{"compound": "FeReO5", "space_group": "P4/n", "method": "r²SCAN+U", "computed direct band gap [eV]": 2.34}
{"compound": "MoNbSi", "space_group": "P-62m, #189", "method": "r²SCAN", "K0 [GPa]": 230}
{"compound": "MgZnS2", "space_group": "I-42d", "method": "r²SCAN+rVV10", "cell volume per atom [Å3/atom]": 20.9}
{"compound": "NTaTe", "space_group": "P4/nmm, #129", "method": "r²SCAN", "density [g/cm^3]": 7.10, "energy relative to the most stable decomposition products [meV atom⁻¹]": 246, "cohesive energy [eV atom⁻¹]": 5.64, "density of states at the Fermi level [per eV per atom]": 0.56}
{"compound": "H4InK", "space_group": "Pnma, #62", "method": "r²SCAN", "formation enthalpy [eV atom⁻¹]": -0.12}
{"compound": "SrBr2", "space_group": "Pa-3", "method": "r²SCAN+rVV10", "formation enthalpy [eV atom⁻¹]": -2.38, "expt.": "SrBr2 (P4/n): formation enthalpy -171 kcal/mol, or -2.472 eV/atom (298 K)"}
{"compound": "Al13Sc2Ti5", "space_group": "P4/mmm, #123", "system": "(115) surface plane", "method": "r²SCAN", "surface energy γ [J m-2]": 1.23}
{"compound": "MgBeB6", "space_group": "Imma", "method": "r²SCAN+rVV10", "density [g/cm^3]": 2.39, "energy relative to the most stable decomposition products [meV atom⁻¹]": 199, "cohesive energy [eV atom⁻¹]": 5.39, "density of states at the Fermi level [per eV per atom]": 0.07}
{"compound": "CsGe2NiTe6", "space_group": "P312, #149", "method": "r²SCAN+rVV10", "computed VBM–CBM gap [eV]": 0.00}
{"compound": "Ni11Ta3Te2", "space_group": "I4/mmm, #139", "method": "r²SCAN", "density [g/cm^3]": 10.47, "energy relative to the most stable decomposition products [meV atom⁻¹]": 3, "cohesive energy [eV atom⁻¹]": 5.28, "density of states at the Fermi level [per eV per atom]": 0.41}
{"compound": "MgB2C2", "space_group": "Cmce", "system": "(001) surface", "method": "r²SCAN", "surface energy γ [J m-2]": 1.65}
{"compound": "Li5O4Tl", "space_group": "P42/nmc, #137", "method": "r²SCAN", "computed direct band gap [eV]": 2.24}
{"compound": "V7N9", "space_group": "P-31m", "method": "r²SCAN", "cell volume per atom [Å3/atom]": 9.3}
{"compound": "ordered Cs2Ba0.5Ca0.5H4", "space_group": "P4/nmm, #129", "method": "r²SCAN", "cell volume per atom [Å3/atom]": 24.9}
{"compound": "AuI", "space_group": "Cmcm, #63", "method": "rev-vdW-DF2", "cell volume per atom [Å3/atom]": 30.9, "expt.": "AuI (P42/ncm): volume 32.48 Å³/atom (diffraction)"}
{"compound": "BP", "space_group": "R3m", "method": "HSE", "formation enthalpy [eV atom⁻¹]": -0.49, "expt.": "BP (cubic, F-43m): formation enthalpy -27.6 kcal/mol (298 K)"}
{"compound": "MgNiO6Ti2", "space_group": "R3, #146", "method": "r²SCAN+U", "largest local moment [Bohr magnetons]": 1.69, "μ_0M_s [T]": 0.00, "magnetic energy difference ΔE = E_other − EFM (lowest-energy other order) [meV per magnetic atom]": -1}
{"compound": "AsRe", "space_group": "P213, #198", "method": "r²SCAN", "density [g/cm^3]": 13.76, "energy relative to the most stable decomposition products [meV atom⁻¹]": 275, "cohesive energy [eV atom⁻¹]": 4.93}
{"compound": "Cu7Hf4Si8Zn", "space_group": "P-42m, #111", "method": "r²SCAN", "formation enthalpy [eV atom⁻¹]": -0.34}
{"compound": "CaMgS2", "space_group": "R-3m, #166", "method": "r²SCAN+rVV10", "formation enthalpy [eV atom⁻¹]": -2.06}
{"compound": "BiCs2Se3Tl", "space_group": "P-1, #2", "method": "r²SCAN+rVV10", "density [g/cm^3]": 5.62, "energy relative to the most stable decomposition products [meV atom⁻¹]": 61, "cohesive energy [eV atom⁻¹]": 2.95}
{"compound": "B-Ta2O5", "space_group": "C2/c", "method": "GGA-PBEsol", "K0 [GPa]": 129}
{"compound": "AlMnSi62", "space_group": "R3m, #160", "method": "r²SCANh", "remark": "the magnetic order is undecided", "net spin moment [μ_B/atom]": 0.03}
{"compound": "CsFeO2", "space_group": "P213, #198", "method": "GGA-PBEsol", "shear modulus [GPa]": 18, "Young's modulus [GPa]": 50}